1. CaCu2O3 (Cmmm): DFT (PBEsol) D_calc 5.065 g cm⁻³, average nearest-neighbor distance 1.988 Å, lattice constant a 3.869 Å, lattice parameter b 11.32 Å, lattice parameter c 3.222 Å, average Ca-site bond length (8 nearest neighbors) 2.492 Å
2. WC-type niobium mononitride (No. 187): hybrid DFT (HSE06) volume per atom 10.6 A^3/atom; vs experimental value: volume 10.44 Å³/atom (diffraction)